r2SCAN+D3(BJ) gives Hf3S5Se3Zr [Cm] a shortest bond length from Zr to its first coordination sphere of 2.555 angstrom and a maximum first-shell bond length around zirconium of 2.686 angstrom.

GGA-PBE gives cubic CaRuO3 [Pm-3m] (remark: not the ground state) a ρ of 5.228 g/cm³, an average nearest-neighbour interatomic distance of 2.121 angstrom, an a of 3.917 angstrom and an average distance from the Ca site to its 12 nearest neighbors of 2.769 angstrom.

SevenNet-0 (machine-learned potential) gives the hafnium vanadium nitride HfVN2 [P-6m2] (remark: without LO-TO splitting) a highest-frequency Γ mode without LO–TO splitting of 581 1/cm.

r²SCAN gives intermetallic Ag3In [P-6m2] a mean atomic volume of 18.8 Å³ per atom. In the lab, Ag3In (Pm-3m) shows a volume of 17.79 Å³/atom (diffraction).

revPBE predicts that hcp Zr has a mean atomic volume of 23.7 Å³ per atom. Experimentally, it has a volume of 23.28 Å³/atom (diffraction).

HSEsol gives the indium oxide In2O3 [P-3m1] a computed minimum vertical band gap of 2.123 eV. Experiment gives In2O3 (Ia-3) an optical gap of 3.7 eV.

GGA-PBE gives ScAlO3 perovskite [Pnma] a maximum first-shell bond length around aluminum of 1.938 angstrom.

r2SCAN+D3(BJ)-ATM gives a sheet of SnSTe a density of states N(E) averaged over approximately E_F ± 0.2 eV of 0.275 states/eV per atom and a mean in-plane stiffness (2D Young's modulus) of 32.84 N/m.

PBE+D3(BJ) gives tetragonal HfO2 a lowest zone-centre optic mode frequency (negative when imaginary) of 60.84 1/cm and an average high-frequency dielectric constant of 5.085. Experiment gives HfO2 (phase not stated) an electronic permittivity of 4 (refractive index squared).

r²SCAN predicts that the tantalum niobium carbide TaNbC2 [P4/mmm] has an a of 3.164 angstrom, a lattice parameter c of 4.476 angstrom, a ρ of 11.04 g/cm³, an average nearest-neighbour interatomic distance of 2.237 angstrom, a shortest bond length from C to its first coordination sphere of 2.237 angstrom and a maximum first-shell bond length around carbon of 2.238 angstrom.

GGA-PBEsol predicts that As2BGa4Sb3 [R3m] has a formation energy from the elements of 0.00 eV/atom.

r²SCAN predicts that the hafnium tantalum titanium oxide HfTa2TiO8 [Pm] (under 8 GPa pressure) has a density of states N(E) averaged over approximately E_F ± 0.4 eV of 0.345 states/eV per atom, a spin polarization near the Fermi level of 38.66 % and a maximum local spin moment of 0.596 μ_B.

GGA-PBE gives the gallium aluminum oxide GaAlO3 [Cm] (under biaxial strain of +0.75% in the (001) plane) (remark: doubtful: it includes the strain energy of another functional's geometry) an E_strain of -2.358 meV/atom.

GGA-PBEsol predicts that a two-dimensional structure of hafnium tin selenide HfSnSe4 (in-plane strain: -0.5%, biaxial) has an E_strain of 0.596 meV/atom and a mean in-plane stress (σ_xx + σ_yy)/2 (negative in compression) of -0.406 N/m.

LDA predicts that intermetallic Mo4CoNi [R-3m] (under 6 GPa pressure) has a magnetic moment per atom of 0.00 μB per atom.

PET-OMAD-S (machine-learned potential) predicts that Ti2HgN2 [P4mm] (remark: without LO-TO splitting) has a highest-frequency Γ mode without LO–TO splitting of 657 1/cm.